We ran TPSS on WMoSe4 in P-6m2 and found that its theoretical largest spacing between adjacent energy levels near the Fermi level is 0.894 eV and its theoretical electronic gap between occupied and empty levels is 0.894 eV. Experiment gives Mo0.5W0.5Se2 (monolayer, P63/mmc) an optical gap of 1.63 eV (monolayer, 12 K, photoluminescence).
We ran r2SCAN+rVV10 on AlNbO4 in Pbcn and found that its theoretical largest spacing between adjacent energy levels near the Fermi level is 3.213 eV and its theoretical electronic gap between occupied and empty levels is 3.213 eV.
We ran DFT-r2SCAN on trigonal BaSr$_2$O$_3$ in No. 164 and found that its theoretical largest spacing between adjacent energy levels near the Fermi level is 3.125 eV and its theoretical electronic gap between occupied and empty levels is 3.125 eV.
We ran DFT-r2SCAN on a neutral Si$_{i}$ center in tetragonal ordered Sn$_{0.1}$Si$_{0.4}$Ge$_{0.5}$ in No. 119 (supercell size: 30 atoms) and found that its theoretical largest spacing between adjacent energy levels near the Fermi level is 0.235 eV and its theoretical electronic gap between occupied and empty levels is 0.000 eV.
We ran HSE06@PBE on a neutral Ca$_{Mg}$ center in rhombohedral CaMg$_3$O$_8$ in No. 148 (supercell size: 24 atoms) and found that its theoretical largest spacing between adjacent energy levels near the Fermi level is 5.519 eV and its theoretical electronic gap between occupied and empty levels is 5.519 eV.
When a neutral V$_{Zn}$ center (4-fold site) in hexagonal Ni$_3$Zn$_2$O$_8$ in No. 186 (supercell size: 26 atoms) is calculated with r2SCANh, the theoretical largest spacing between adjacent energy levels near the Fermi level is 0.671 eV, the theoretical electronic gap between occupied and empty levels is 0.671 eV, the net spin magnetic moment per cell is 2 μ_B and the maximum atom-resolved spin moment is 0.548 μ_B.
When a B$_{Si}$ center (site 2 of 4) in monoclinic ordered Ge$_{0.2}$Si$_{0.8}$ in No. 12 (1/24 substitution) is calculated with DFT-PBE, the theoretical largest spacing between adjacent energy levels near the Fermi level is 0.458 eV and the theoretical electronic gap between occupied and empty levels is 0.000 eV. When Ge0.2Si0.8 (alloy, amorphous) is measured, the optical gap is 1.62 eV (film, hydrogenated (a-Si1-xGex:H), glow discharge).
When a Zr$_{Bi}$ center (next to 6 Se) in monoclinic ordered BiSbSe$_{1.5}$Te$_{1.5}$ in No. 8 (1/6 substitution) is calculated with DFT (LDA), the theoretical largest spacing between adjacent energy levels near the Fermi level is 0.364 eV and the theoretical electronic gap between occupied and empty levels is 0.000 eV.
When monoclinic Hg$_2$ZnSe$_3$ in No. 5 is calculated with DFT-r2SCAN, the theoretical largest spacing between adjacent energy levels near the Fermi level is 1.318 eV and the theoretical electronic gap between occupied and empty levels is 1.318 eV.
We ran PBEsol0 on trigonal ordered Mg$_{0.5}$Hg$_{0.5}$Se$_{0.75}$Te$_{0.25}$ in No. 156 and found that its theoretical largest spacing between adjacent energy levels near the Fermi level is 1.305 eV and its theoretical electronic gap between occupied and empty levels is 1.305 eV.
We ran PBEsol0 on Mo2S3Se in P3m1 and found that its theoretical largest spacing between adjacent energy levels near the Fermi level is 1.939 eV and its theoretical electronic gap between occupied and empty levels is 1.939 eV. Measurements on Mo2S3Se (alloy, P63/mmc) find an optical gap of 1.79 eV (1 layer, photoluminescence).
We ran AM05 on cubic BaSrLiReO$_6$ in No. 216 and found that its theoretical largest spacing between adjacent energy levels near the Fermi level is 1.704 eV and its theoretical electronic gap between occupied and empty levels is 1.704 eV.
When trigonal Hf$_2$ZrS$_5$Se in No. 156 is calculated with DFT-r2SCAN, the theoretical largest spacing between adjacent energy levels near the Fermi level is 0.829 eV and the theoretical electronic gap between occupied and empty levels is 0.829 eV.
When a neutral V$_{Te}$ center in tetragonal BaPbAl$_4$Te$_8$ in No. 89 (supercell size: 28 atoms) is calculated with DFT-HSE06, the theoretical largest spacing between adjacent energy levels near the Fermi level is 1.954 eV and the theoretical electronic gap between occupied and empty levels is 1.954 eV.
We ran DFT-HSE06 on CaTi4P6O24 in R-3 and found that its theoretical largest spacing between adjacent energy levels near the Fermi level is 4.566 eV and its theoretical electronic gap between occupied and empty levels is 4.566 eV.
When a neutral Ga vacancy (site 2 of 2) in GaAl2N3 in Cm (36-atom cell) is calculated with HSE06@PBE, the theoretical largest spacing between adjacent energy levels near the Fermi level is 2.206 eV, the theoretical electronic gap between occupied and empty levels is 0.563 eV, the net spin magnetic moment per cell is 3 μ_B and the maximum atom-resolved spin moment is 0.228 μ_B. Experiment gives GaAl2N3 (alloy, P63mc) a band gap of 4.87 eV (film, optical transmittance and reflectance).
When a Zr$_{Lu}$ center in hexagonal LuH$_3$O$_3$ in No. 173 (1/4 substitution) is calculated with DFT-PBE, the theoretical largest spacing between adjacent energy levels near the Fermi level is 2.767 eV and the theoretical electronic gap between occupied and empty levels is 0.000 eV.
We ran HSE06@PBE on a neutral V$_{O}$ center (site 1 of 4) in orthorhombic Al$_2$SiO$_5$ in No. 58 (supercell size: 32 atoms) and found that its theoretical largest spacing between adjacent energy levels near the Fermi level is 5.315 eV and its theoretical electronic gap between occupied and empty levels is 5.315 eV. When undoped Al2SiO5 (andalusite, Pnnm) is measured, the band gap is 9.2 eV (300 K, normal-incidence specular reflectance).
When chalcopyrite BeSiN$_2$ is calculated with DFT-r2SCAN, the theoretical largest spacing between adjacent energy levels near the Fermi level is 4.213 eV and the theoretical electronic gap between occupied and empty levels is 4.213 eV.
We ran BLYP+D3 on trigonal ordered In$_{0.5}$Al$_{0.5}$N in No. 156 and found that its theoretical largest spacing between adjacent energy levels near the Fermi level is 0.895 eV and its theoretical electronic gap between occupied and empty levels is 0.895 eV. Experiment gives In0.5Al0.5N (alloy, wurtzite, P63mc) an optical gap of 2.56 eV (film, sputtered on sapphire, degenerate n-type 10^20-10^21 cm-3, Burstein-Moss shifted).
We ran DFT-r2SCAN on trigonal GeBiSb$_3$Te$_7$ in No. 156 and found that its theoretical largest spacing between adjacent energy levels near the Fermi level is 0.284 eV and its theoretical electronic gap between occupied and empty levels is 0.284 eV.
We ran DFT-HSE06 on Nb substituting for Ti in cubic SrTiO3 in Pm-3m (1 in 8) (remark: doubtful: the k-mesh, or the interpolation on it, may be too coarse) and found that its theoretical largest spacing between adjacent energy levels near the Fermi level is 3.074 eV, its net spin magnetic moment per cell is 0.500 μ_B and its maximum atom-resolved spin moment is 0.167 μ_B. In experiments on undoped SrTiO3 (perovskite, Pm-3m), the band gap is 3.1 eV (indirect).
We ran DFT-PBEsol on a neutral Ge vacancy (site 1 of 2) in SnGe2SiO8 in Cmm2 (24-atom cell) (remark: doubtful: the moment doesn't fit the electron count, so bands are partly filled on this k-mesh) and found that its theoretical largest spacing between adjacent energy levels near the Fermi level is 2.159 eV and its theoretical electronic gap between occupied and empty levels is 0.000 eV.
When a neutral V$_{Mg}$ center (site 3 of 4) in monoclinic ordered Mg$_{0.8}$Cd$_{0.2}$Se in No. 8 (supercell size: 30 atoms) is calculated with PBE0, the theoretical largest spacing between adjacent energy levels near the Fermi level is 2.314 eV, the theoretical electronic gap between occupied and empty levels is 0.627 eV, the net spin magnetic moment per cell is 2 μ_B and the maximum atom-resolved spin moment is 0.305 μ_B.